First-principles data

According to GGA-PBEsol, Hf3SnO8 [P-4m2] (remark: without LO-TO splitting) has a highest optical phonon frequency at Γ of 682 cm⁻¹. At the BLYP level, HfN [Fm-3m] (on the lattice of TiN) (remark: without LO-TO splitting) shows a highest optical phonon frequency at Γ of 646 cm⁻¹. At the PET-OMAD-S (machine-learned potential) level, Cd2AsCl [R3m] (+1.6% biaxial strain in the (0001) plane) (remark: without LO-TO splitting) shows a highest optical phonon frequency at Γ of 211 cm⁻¹. In experiments on unstrained Ag2O (Pn-3m), the highest zone-centre phonon is 540 cm⁻¹ (powder, 300 K, far-infrared absorption). According to MACE-MPA-0+D3(BJ) (machine-learned potential), cubic Ag2O (strained +3.6% in shear between [001] and [110]) (remark: without LO-TO splitting) has a highest optical phonon frequency at Γ of 525 cm⁻¹. At the GGA-PBE level, cubic Al5AuS8 [No. 216] (remark: without LO-TO splitting) shows a highest optical phonon frequency at Γ of 460 cm⁻¹. According to LDA, monoclinic ordered Sn0.125Si0.875 [No. 6] ((100) biaxial strain, ε = +1.5%) (remark: without LO-TO splitting) has a highest optical phonon frequency at Γ of 494 cm⁻¹. According to GGA-PBE, rhombohedral GaO3Y [No. 167] (remark: without LO-TO splitting) has a highest optical phonon frequency at Γ of 674 cm⁻¹. According to GGA-PBEsol, beta-AlLi [No. 227] (remark: without LO-TO splitting) has a highest optical phonon frequency at Γ of 368 cm⁻¹. At the GGA-PBEsol level, rhombohedral ordered Mg0.5Zn0.5O [No. 166] (-2.4% [1-100] uniaxial strain) (remark: without LO-TO splitting) shows a highest optical phonon frequency at Γ of 544 cm⁻¹. According to MACE-MPA-0 (machine-learned potential), K2NbBiO6 [Fm-3m] (remark: without LO-TO splitting) has a highest optical phonon frequency at Γ of 746 cm⁻¹. According to MACE-MPA-0 (machine-learned potential), InGaAsSb [R3m] (+3.6% biaxial strain in the (0001) plane) (remark: without LO-TO splitting) has a highest optical phonon frequency at Γ of 196 cm⁻¹. Experiment gives CdS (F-43m) a highest zone-centre phonon of 246 cm⁻¹ (film, 4.1 nm, 100 K, in situ resonant Raman). According to LDA, wurtzite CdS [P63mc] (remark: without LO-TO splitting) has a highest optical phonon frequency at Γ of 307 cm⁻¹. According to rev-vdW-DF2, litharge (OPb) (remark: without LO-TO splitting) has a highest optical phonon frequency at Γ of 396 cm⁻¹. At the SevenNet-0 (machine-learned potential) level, Pb2HgSeTe2 [P3m1] (remark: without LO-TO splitting) shows a highest optical phonon frequency at Γ of 133 cm⁻¹. In the lab, Ge (Fd-3m) shows a highest zone-centre phonon of 300 cm⁻¹ (at room temperature, by Raman spectroscopy, on intrinsic Ge). According to SevenNet-0 (machine-learned potential), BC8 Ge (at 3 gigapascals) (remark: without LO-TO splitting) has a highest optical phonon frequency at Γ of 206 cm⁻¹. In the lab, HgTe (zinc blende, F-43m) shows a highest zone-centre phonon of 116 cm⁻¹ (film, 1.5 K, resonant Raman scattering). At the PET-OMat-S+D3(BJ) (machine-learned potential) level, trigonal HgTe [No. 154] ((0001) biaxial strain, ε = +1%) (remark: without LO-TO splitting) shows a highest optical phonon frequency at Γ of 167 cm⁻¹. According to MACE-MPA-0 (machine-learned potential), MgCd4O5 [R3m] (remark: without LO-TO splitting) has a highest optical phonon frequency at Γ of 535 cm⁻¹. At the GFN1-xTB (tight binding) level, hexagonal ordered Sn0.25Ge0.75 [No. 186] ((0001) biaxial strain, ε = +1%) (remark: without LO-TO splitting) shows a highest optical phonon frequency at Γ of 238 cm⁻¹. At the SevenNet-0 (machine-learned potential) level, rhombohedral CsH6KO6Pb [No. 146] (remark: without LO-TO splitting) shows a highest optical phonon frequency at Γ of 3389 cm⁻¹. At the GGA-PBE level, rutile NbO2 (remark: without LO-TO splitting) shows a highest optical phonon frequency at Γ of 612 cm⁻¹. According to MACE-MPA-0 (machine-learned potential), WC-type CCr (-3% biaxial strain in (0001), no Poisson relaxation) (remark: without LO-TO splitting) has a highest optical phonon frequency at Γ of 463 cm⁻¹. At the SevenNet-l3i5 (machine-learned potential) level, monoclinic IrPtSi2 [No. 11] (remark: without LO-TO splitting) shows a highest optical phonon frequency at Γ of 399 cm⁻¹. At the SevenNet-0 (machine-learned potential) level, trigonal Co2NiRu3 [No. 164] (remark: without LO-TO splitting) shows a highest optical phonon frequency at Γ of 234 cm⁻¹. At the MACE-MPA-0 (machine-learned potential) level, rhombohedral AlBiFe2O6 [No. 146] (remark: without LO-TO splitting) shows a highest optical phonon frequency at Γ of 579 cm⁻¹.